Simulation summary

NaN3 (C2/m), at 6 GPa; PBEsol; static dielectric constant 4; vs measured: NaN3 (R-3m) at ambient pressure: static permittivity = 6.4
β-Si3N4, +1.5% biaxial strain in the (0001) plane, other dimensions held; PBE; static dielectric constant 8; vs measured: unstrained Si3N4 (β, P63/m): static permittivity = 7.9 (ceramic, 298 K)
ScGaAl2N4 (P-42m, No. 111), +0.8% biaxial strain in the (001) plane; PBEsol; static dielectric constant 11
YBi2O4Cl (P4/mmm, No. 123), +0.75% uniaxial strain along [001]; PBE; static dielectric constant 30
InAlN2 (P3m1, No. 156), +2% biaxial strain in the (11-20) plane; PBEsol (remark: doubtful); static dielectric constant 12
Na2PdC2 (P-3m1, No. 164), +2% biaxial strain in the (0001) plane, other dimensions held; PBEsol (remark: doubtful); static dielectric constant 13
zinc-blende AlN, +1.5% uniaxial strain along [111], other dimensions held; PBE; static dielectric constant 9; vs measured: AlN (F-43m): static permittivity = 8.07 (film, from the ellipsometric dielectric function)
ScInGa2O6 (P3m1, No. 156), at 6 GPa; PBEsol; static dielectric constant 19
zinc-blende AlP (F-43m, No. 216), on the lattice of GaP; PBEsol; static dielectric constant 10; vs measured: unstrained AlP (F-43m): static permittivity = 9.8 (300 K)
Pb2SnTiO6 (P4mm); PBE; static dielectric constant 58; vs measured: Pb2SnTiO6 (alloy, P4mm): static permittivity = 941 (298 K, capacitance bridge)
WSSe (P-6m2), -3% biaxial strain in the (0001) plane, other dimensions held; PBE+D3(BJ); static dielectric constant 13
NaMgBO3 (C2/c); PBE; static dielectric constant 9